Simulation summary

When LaMnSi (space group P4/nmm, #129) is calculated with DFT (PBEsol), the unit-cell edge length a is 3.982 Å, the unit cell dimension c is 7.492 Å, the mass per unit volume is 6.203 g/cm^3, the nearest-neighbor distance averaged over all atoms is 2.602 Å and the shortest interatomic distance is 2.389 Å. When LaMnSi (P4/nmm) is measured, a = 4.181 Å.

When a substitutional Ge impurity at the Sb site (GeSb) in CuPt-ordered InAs<sub>0.5</sub>Sb<sub>0.5</sub> (1-in-7 replacement) is calculated with DFT (PBEsol), the unit-cell edge length a is 4.419 Å, the unit cell dimension c is 21.92 Å, the average bond length at the dopant site (4 nearest neighbors) is 2.603 Å and the atomic volume change ΔΩ/Ω<sub>0</sub> is -1.621 %.

We ran DFT (PBE) on substitutional Cl (ClSe) in selenium (space group P3<sub>1</sub>21, #152) (doped at 1 in 27, biaxially strained by -0.8% in the (0001) plane) and found that its unit-cell edge length a is 4.029 Å, its unit cell dimension c is 5.362 Å, its average bond length at the dopant site (2 nearest neighbors) is 2.637 Å and its atomic volume change ΔΩ/Ω<sub>0</sub> is 1.540 %.

When titanium dioxide (space group P6<sub>2</sub>22, #180) is calculated with DFT (PBEsol), the unit-cell edge length a is 5.713 Å, the unit cell dimension c is 6.275 Å, the mass per unit volume is 2.243 g/cm^3, the nearest-neighbor distance averaged over all atoms is 1.808 Å and the average bond length from Ti to its 4 closest atoms is 1.808 Å. In the lab, TiO2 (phase not stated) shows a density of 4.25 g/cm³ (theoretical density).

When a 2D sheet of TaMoS<sub>4</sub> is calculated with DFT (PBE), the unit-cell edge length a is 3.276 Å, the b is 5.685 Å and the z<sub>max</sub> − z<sub>min</sub> of the atomic positions is 3.122 Å.

When VFeCoGe (space group F-43m, #216) is calculated with DFT (PBE), the unit-cell edge length a is 5.745 Å.

When TiSiC<sub>2</sub> (space group P3m1, #156) is calculated with r2SCAN meta-GGA, the unit-cell edge length a is 3.190 Å and the unit cell dimension c is 10.62 Å.

When Sn2SeTe (space group R-3m) is calculated with DFT (PBEsol), the unit-cell edge length a is 4.332 Å, the unit cell dimension c is 21.12 Å, the mass per unit volume is 6.444 g/cm^3, the nearest-neighbor distance averaged over all atoms is 3.025 Å and the shortest interatomic distance is 2.989 Å.

We ran DFT (PBEsol) on Fe<sub>3</sub>Co<sub>2</sub>Al (space group P4/mmm, #123) and found that its unit-cell edge length a is 2.782 Å, its unit cell dimension c is 8.662 Å, its mass per unit volume is 7.738 g/cm^3, its nearest-neighbor distance averaged over all atoms is 2.426 Å and its shortest interatomic distance is 2.411 Å.

We ran DFT (PBEsol) on a substitutional N impurity at the O site (NO) (3-fold site) in zirconia (space group Pnma, #62) (dopant: N, 6.25%) and found that its unit-cell edge length a is 7.656 Å, its b is 3.433 Å, its unit cell dimension c is 5.417 Å, its average bond length at the dopant site (3 nearest neighbors) is 2.143 Å and its atomic volume change ΔΩ/Ω<sub>0</sub> is 0.605 %.

We ran DFT (PBE) on a substitutional P impurity at the O site (PO) (3-fold site) in ordered Sn<sub>0.5</sub>Si<sub>0.5</sub>O<sub>2</sub> (space group Cmmm, #65) (1-in-16 replacement) and found that its unit-cell edge length a is 6.142 Å, its b is 7.164 Å, its unit cell dimension c is 3.189 Å, its mean distance between the dopant and the closest atom is 2.256 Å and its atomic volume change ΔΩ/Ω<sub>0</sub> is 14.32 %.

We ran DFT-LDA on Si substituting for As (site 2 of 4) in In6AlAs4Sb3 (space group Imm2) (12.5% Si) and found that its unit-cell edge length a is 4.309 Å, its b is 4.369 Å, its unit cell dimension c is 43.43 Å, its average bond length at the dopant site (4 nearest neighbors) is 2.557 Å and its atomic volume change ΔΩ/Ω<sub>0</sub> is -0.402 %.

We ran DFT (PBEsol) on AlB2-type chromium diboride and found that its unit-cell edge length a is 2.952 Å, its unit cell dimension c is 2.949 Å, its mass per unit volume is 5.492 g/cm^3, its nearest-neighbor distance averaged over all atoms is 1.887 Å and its average bond length from Cr to its 12 closest atoms is 2.254 Å. As measured, it has a = 2.97, c = 3.07 Å (hexagonal) and a density of 5.2 g/cm³ (theoretical density).

We ran r2SCAN meta-GGA on a substitutional W impurity at the Mo site (WMo) (site 1 of 2) in molybdenum mononitride (space group P6<sub>3</sub>/mmc, #194) (dopant: W, 25%) and found that its unit-cell edge length a is 2.846 Å, its unit cell dimension c is 11.44 Å, its average bond length at the dopant site (6 nearest neighbors) is 2.122 Å and its atomic volume change ΔΩ/Ω<sub>0</sub> is 0.488 %.

When ScZnInO<sub>4</sub> (space group R3m, #160) is calculated with DFT (PBE), the unit-cell edge length a is 3.429 Å, the unit cell dimension c is 26.79 Å, the mass per unit volume is 5.280 g/cm^3, the nearest-neighbor distance averaged over all atoms is 2.051 Å and the shortest interatomic distance is 1.980 Å.

When SnCdSSe (space group R3m, #160) is calculated with rev-vdW-DF2, the unit-cell edge length a is 4.112 Å, the unit cell dimension c is 23.81 Å, the mass per unit volume is 4.890 g/cm^3, the nearest-neighbor distance averaged over all atoms is 2.620 Å and the average layer-to-layer distance is 7.935 Å.

We ran r2SCAN meta-GGA on Cd substituting for Ga (site 3 of 5) in In3Ga5N8 (space group P3m1) (1 in 15) and found that its unit-cell edge length a is 3.334 Å, its unit cell dimension c is 21.88 Å, its average bond length at the dopant site (4 nearest neighbors) is 2.231 Å and its atomic volume change ΔΩ/Ω<sub>0</sub> is 1.510 %.

When ordered Ge<sub>0.125</sub>Si<sub>0.875</sub> (space group Pm, #6) is calculated with r2SCAN meta-GGA, the unit-cell edge length a is 6.365 Å, the b is 3.847 Å and the unit cell dimension c is 6.663 Å.

When ordered Mg<sub>0.5</sub>Zn<sub>0.5</sub>O (space group Pmc2<sub>1</sub>, #26) is calculated with r2SCAN meta-GGA, the unit-cell edge length a is 3.265 Å, the b is 5.614 Å, the unit cell dimension c is 5.153 Å, the mass per unit volume is 4.279 g/cm^3, the nearest-neighbor distance averaged over all atoms is 1.965 Å and the shortest interatomic distance is 1.959 Å.

When a substitutional Y impurity at the Sr site (YSr) in SrCu<sub>2</sub>O<sub>3</sub> (space group Pmmn, #59) (1-in-8 replacement) is calculated with DFT (PBE), the unit-cell edge length a is 3.998 Å, the b is 11.52 Å, the unit cell dimension c is 3.523 Å, the average bond length at the dopant site (8 nearest neighbors) is 2.455 Å and the atomic volume change ΔΩ/Ω<sub>0</sub> is -1.442 %.

When a substitutional P impurity at the Ge site (PGe) (next to 4 Si) in ordered Sn<sub>0.2</sub>Si<sub>0.3</sub>Ge<sub>0.5</sub> (space group Imm2, #44) (dopant: P, 4%) is calculated with DFT (PBE), the unit-cell edge length a is 4.119 Å, the b is 20.75 Å, the unit cell dimension c is 5.841 Å, the average bond length at the dopant site (4 nearest neighbors) is 2.418 Å and the atomic volume change ΔΩ/Ω<sub>0</sub> is 0.242 %.

When RuHfBa2O6 (space group P4/mmm) is calculated with r2SCAN meta-GGA (remark: not the ground state), the unit-cell edge length a is 4.093 Å and the unit cell dimension c is 8.187 Å.

When YCu<sub>2</sub> (space group Imma, #74) is calculated with DFT (PBEsol), the unit-cell edge length a is 4.236 Å, the b is 6.725 Å and the unit cell dimension c is 7.215 Å. Experiment gives YCu2 (Imma) a = 4.308, b = 6.891, c = 7.303 Å (diffraction, on the paper's own axes).

We ran rev-vdW-DF2 on ordered Sn<sub>0.5</sub>Ge<sub>0.5</sub>Se (space group Pmc2<sub>1</sub>, #26) and found that its unit-cell edge length a is 4.029 Å, its b is 4.449 Å, its unit cell dimension c is 11.30 Å, its mass per unit volume is 5.727 g/cm^3, its nearest-neighbor distance averaged over all atoms is 2.637 Å and its average layer-to-layer distance is 5.649 Å.

When ordered In<sub>0.25</sub>Al<sub>0.75</sub>As<sub>0.25</sub>Sb<sub>0.75</sub> (space group R3m, #160) is calculated with r2SCAN meta-GGA, the unit-cell edge length a is 4.349 Å and the unit cell dimension c is 42.71 Å.

When a substitutional Ir impurity at the Ru site (IrRu) in rutile ruthenium dioxide (1-in-8 replacement) is calculated with DFT (PBEsol), the unit-cell edge length a is 4.467 Å, the unit cell dimension c is 3.105 Å, the average bond length at the dopant site (6 nearest neighbors) is 1.979 Å and the atomic volume change ΔΩ/Ω<sub>0</sub> is 0.384 %.

When NbWC<sub>2</sub> (space group P-6m2, #187) is calculated with r2SCAN meta-GGA, the unit-cell edge length a is 3.116 Å and the unit cell dimension c is 10.47 Å.

When a substitutional Te impurity at the Se site (TeSe) in tantalum diselenide (space group P6<sub>3</sub>/mmc, #194) (1-in-16 replacement) is calculated with PBE+D3(BJ), the unit-cell edge length a is 3.438 Å, the unit cell dimension c is 12.76 Å, the average bond length at the dopant site (3 nearest neighbors) is 2.791 Å and the atomic volume change ΔΩ/Ω<sub>0</sub> is 1.454 %.

When a substitutional Bi impurity at the W site (BiW) (next to 6 Se) in ordered W<sub>0.5</sub>Mo<sub>0.5</sub>S<sub>0.75</sub>Se<sub>1.25</sub> (space group P3m1, #156) (1-in-6 replacement) is calculated with PBE+D3(BJ), the unit-cell edge length a is 3.278 Å, the unit cell dimension c is 24.99 Å, the average bond length at the dopant site (6 nearest neighbors) is 2.791 Å and the atomic volume change ΔΩ/Ω<sub>0</sub> is 3.116 %.

When a substitutional Al impurity at the Si site (AlSi) (site 3 of 6) in WSi<sub>3</sub>C<sub>4</sub> (space group P3m1, #156) (dopant: Al, 5.56%) is calculated with r2SCAN meta-GGA, the unit-cell edge length a is 3.105 Å, the unit cell dimension c is 21.16 Å, the average bond length at the dopant site (4 nearest neighbors) is 1.992 Å and the atomic volume change ΔΩ/Ω<sub>0</sub> is 0.725 %.

We ran DFT (PBEsol) on ZrGeO4 (space group Cmmm) and found that its unit-cell edge length a is 6.538 Å, its b is 6.677 Å, its unit cell dimension c is 3.057 Å, its mass per unit volume is 5.670 g/cm^3, its nearest-neighbor distance averaged over all atoms is 1.942 Å and its shortest interatomic distance is 1.892 Å.

When InAlSb2 (space group P-4m2) (under -2.25% of biaxial strain in the (001) plane) is calculated with DFT (PBEsol), the unit-cell edge length a is 4.372 Å and the unit cell dimension c is 6.497 Å.